Calculated properties

According to GGA-PBE, MoRu3 [P63/mmc] (-1.5% biaxial strain in the (0001) plane) has a volume of 13.9 Å³/atom.
At the RPBE level, SnGeSiS6 [Cc] shows a calculated smallest direct gap of 2.031 eV.
At the RPBE level, tetragonal SrMgBr4 [P4/mmm, tetragonal] shows a calculated smallest direct gap of 2.104 eV.
According to GGA-PBE, trigonal HfZrAlN3 [P3m1, trigonal] has an energy of formation of -1.46 eV/atom.
According to PET-MAD-S 1.6 (machine-learned potential), hexagonal HfZrN2 [P-6m2, hexagonal] ((11-20) in-plane biaxial strain of +3%) has an energy relative to the unstrained cell of 35.13 meV/atom and a mean in-plane stress, positive in tension of 15.26 GPa.
At the r²SCAN level, orthorhombic MgTl2FeF7 [Imma, orthorhombic] shows a largest spin moment on one atom of 4.280 μB.
According to r²SCAN, L12 TiPt3 [Pm-3m, cubic] has a bulk modulus of 260 GPa.
At the r²SCAN level, rhombohedral Ga4C [R-3m, rhombohedral] shows an energy of formation of 0.25 eV/atom.
According to GGA-PBE, CdZnS2 [R3m] (-1% biaxial strain in the (0001) plane) has a strain normal to the (0001) plane of 0.705 %.
At the DFT-LDA level, fluorite-type cobalt disilicide shows a density of states within about 0.2 eV of the Fermi level of 0.332 states/eV per atom and a mean Fermi velocity of 7.654 10⁵ m/s.
At the GGA-PBEsol level, Hf2TiSe6 [P-3m1] (+2.4% biaxial strain in the (11-20) plane) (remark: doubtful) shows a density of states within about 0.2 eV of the Fermi level of 0.134 states/eV per atom.
According to MEAM (force field), FeCoNi2 [R3m] has a volume of 11.3 Å³/atom.
According to SevenNet-0 (machine-learned potential), hexagonal ScRe6Sn6 [P6/mmm, hexagonal] has a lowest optical phonon at the zone centre (negative if imaginary) of -77.73 cm⁻¹.
In the lab, CdS (F-43m) shows a volume of 24.81 Å³/atom (diffraction). According to r²SCAN, hexagonal CdS (cadmium(II) sulfide) [P6_3/mmc, hexagonal] has a volume of 20.7 Å³/atom.
According to RPBE+D3, GeSi3O8 [C2/m] (at 6 GPa) has a hole mass (harmonic mean over directions) of 1.263 m_e.
According to MACE-MPA-0 (machine-learned potential), monoclinic CaZnO2 [C2/m, monoclinic] has a volume of 12.2 Å³/atom.
When WS2 (P63/mmc) is measured, the band gap is 1.4 eV (2H, bulk, indirect). At the HSE06@PBE level, 2H-tungsten disulphide [P6_3/mmc, hexagonal] shows a calculated band gap of 1.47 eV.
At the MACE-MPA-0 (machine-learned potential) level, hexagonal SiGe [P-6m2, hexagonal] shows a bulk modulus of 79 GPa.
At the PBE0@PBE level, monoclinic BaPbZr2O6 [Cm, monoclinic] shows a calculated smallest direct gap of 6.044 eV.
According to PET-OMAD-S (machine-learned potential), cubic TiRu [Pm-3m, cubic] (in the ZrRu lattice) has a bulk modulus of 106 GPa.
According to HSE06@PBE, monoclinic TaNbO5 [Cm, monoclinic] ((001) in-plane biaxial strain of -2.25%) has a calculated smallest direct gap of 5.001 eV.
According to SevenNet-l3i5 (machine-learned potential), Ga3ScO6 [R3] has a bulk modulus of 183 GPa.
According to GGA-PBE, orthorhombic MgZn2O3 [Cmc2_1, orthorhombic] ((010) in-plane biaxial strain of +1%) has a mean electron mass of 0.23 m_e.
According to GGA-PBE, hexagonal Fe6InGe6 [P6/mmm, hexagonal] has a lattice constant a of 5.123 Å and a lattice constant c of 8.165 Å.